Simulation summary

At the r2SCAN level, tetragonal beryllium magnesium mercury selenide (Be2MgHgSe4) in I-4 shows a volume of 21.8 Å³/atom. According to MACE-MPA-0 (machine-learned potential), Ti3Pd in Pm-3n has a volume of 16.2 Å³/atom. At the OFR2 level, orthorhombic intermetallic SrAl in Cmcm shows a volume of 33.0 Å³/atom. At the HSE06 level, WNb5C6 in P-6m2 shows a volume of 11.2 Å³/atom. According to r2SCAN, Mg2LaNbO6 in I4/m has a volume of 13.8 Å³/atom. According to TM, L12 TiAl3 in Pm-3m has a volume of 15.3 Å³/atom. At the LDA level, monoclinic gallium(III) sulfide shows a volume of 20.7 Å³/atom. As measured, Ga2S3 (Cc) has a volume of 21.34 Å³/atom (294 K, diffraction). At the PBEsol+D4 level, hexagonal cesium dichlorobromide in P63/mmc shows a volume of 47.8 Å³/atom.